Computed values

Task: estimate the MS1 result for NbSiAs in P4/nmm (keeping the NbSiSb lattice).
Answer: N(E) within ~0.2 eV of EF 0.248 states/eV per atom

Q: What does r2SCAN give for Zr₂PdSi₂ in Immm?
A: The mean atomic volume is 17.0 Å³/atom.

Q: What does HSE06 give for L12 PtNi₃?
A: The magnetic moment is 0.72 μB per atom.
Experimentally, it has a saturation moment per atom of 0.415 μB (Cu3Au type, 0 K, ordered state).

Task: estimate the CAM-B3LYP result for Pb₂HfGeN₄ in Cm.
Answer: theoretical energy band gap 5.33 eV

Task: estimate the r2SCAN result for V2Cu5Pd in C222 (remark: not the ground state).
Answer: mean atomic volume 12.8 Å³/atom

Q: What does PBEsol give for FePt₃ in I4/mmm?
A: The mean atomic volume is 14.3 Å³/atom.
Experiment gives FePt3 (Pm-3m) a volume of 14.42 Å³/atom (diffraction).

Q: What does HSE06 give for Ag2AuTlTiSe4 in P-42m (on the lattice of Ag2AuTlTiS4)?
A: The average distance from each atom to its closest neighbor is 2.525 Å and the average distance from the Se site to its 4 nearest neighbors is 2.546 Å.

Task: estimate the PBEsol result for NiO in R3̄m (-2.25% uniaxial deformation along [112̄0]).
Answer: mean atomic volume 8.7 Å³/atom
Experiment gives unstrained NiO (Fm-3m) a volume of 9.12 Å³/atom (diffraction).

Q: What does HSEsol give for MgPd₂Cd₃ in P6/mmm?
A: The mean atomic volume is 19.7 Å³/atom.

Q: What does HSE06 give for Hf₆Al₃CN₂ in C2/m (remark: doubtful)?
A: The ΔH_mix relative to Hf₂AlN (R3̄m) and Hf₂AlC (R3̄m) is -23.86 meV per atom.

Task: estimate the r2SCAN result for In₆TeS₁₂ in R3̄ (remark: doubtful: it relaxed to a cell whose proportions differ from the given one's by over 8%).
Answer: B0 26 GPa

Q: What does HSE06 give for YRu2GeSi in Fmm2?
A: The mean atomic volume is 16.9 Å³/atom.